{"formula": "post-perovskite CaPtO3", "xc": "r²SCAN, at 300 K with vibrations", "volume [A^3/atom]": 11.6, "observed": "volume 11.40 Å³/atom (diffraction)"}
{"formula": "zincospiroffite (Zn2Te3O8)", "xc": "B3LYP", "remark": "it relaxed far from the starting structure", "lattice parameter a [Å]": 14.060, "unit-cell parameter b [Å]": 5.134, "length of lattice vector c [Å]": 12.284, "beta [deg]": 101.33, "observed": "a = 12.673 Å (powder X-ray diffraction, on the paper's own axes)"}
{"formula": "RbPb2Cl5", "sg": "P21/c", "case": "on the r2SCAN+rVV10 structure", "xc": "CAM-B3LYP", "calculated minimum vertical gap between the valence and conduction bands [eV]": 7.52, "observed": "band gap 4.83 eV (monoclinic)"}
{"formula": "terbium indate (TbInO3)", "sg": "P63cm, No. 185", "xc": "r²SCANh", "remark": "4f levels left out", "calculated bandgap energy [eV]": 3.40}
{"formula": "LaAl", "sg": "Cmcm, No. 63", "xc": "r2SCAN", "lattice parameter a [Å]": 9.471, "unit-cell parameter b [Å]": 7.791, "length of lattice vector c [Å]": 5.770}
{"formula": "La3Si2", "sg": "P4/mbm, No. 127", "xc": "r²SCAN+D4", "volume [A^3/atom]": 28.0}
{"formula": "cubic Laves phase MgCu2", "xc": "vdW-DF-cx", "volume [A^3/atom]": 14.2, "observed": "volume 14.42 Å³/atom (diffraction)"}
{"formula": "Th7Rh3", "sg": "P63mc, No. 186", "xc": "HSE06+D3", "heat of formation [eV per atom]": -0.67, "observed": "formation enthalpy -757.3 kJ/mol, or -0.7849 eV/atom (hexagonal, 298 K)"}
{"formula": "A15 V3Ir", "xc": "r2SCAN", "cohesion energy [eV per atom]": 5.82}
{"formula": "Ba2EuSbO6", "sg": "Fm-3m, No. 225", "xc": "r²SCAN+D4", "volume [A^3/atom]": 15.3, "observed": "volume 15.29 Å³/atom (diffraction)"}
{"formula": "beta-manganese(II) sulfide", "sg": "F-43m, No. 216", "xc": "rVV10", "volume [A^3/atom]": 20.5, "observed": "volume 21.95 Å³/atom (diffraction)"}
{"formula": "Mo3Sb7", "sg": "Im-3m", "xc": "HSEsol", "site-resolved spin magnetic moment of Mo [Bohr magnetons]": 0.00}
{"formula": "cubic vanadium mononitride", "xc": "B3LYP", "remark": "in its own antiferromagnetic order", "net magnetization [μ_B/atom]": 0.00}
{"formula": "marcasite-type osmium diphosphide", "case": "using the r²SCAN-relaxed structure", "xc": "r²SCAN with independent particles and HSE06's gap, where absorption reaches 1 per μm", "remark": "by direct transitions alone, 0.40 eV above the indirect gap", "calculated Eg^opt [eV]": 1.81, "observed": "optical gap 1.2 eV (ceramic, 298 K, approximate, sintered sample, diffuse reflectance)"}
{"formula": "karrooite (magnesium dititanate)", "sg": "Cmcm, No. 63", "xc": "PET-OMAD, Reuss's bound at 300 K, on a structure that the potential relaxed and DFT didn't", "bulk modulus [GPa]": 161, "observed": "bulk modulus 165 GPa (karrooite, pseudobrookite type, ordered cations, isothermal, K' fixed at 4, high-pressure X-ray diffraction)"}
{"formula": "NaCl-type strontium sulphide", "case": "geometry optimized at the r²SCAN-D4 level", "xc": "r2SCAN", "remark": "of the electrons alone, at long wavelengths", "refractive index": 2.07, "Δn": 0.000, "observed": "refractive index 2.107 (at 589 nm, 298 K)"}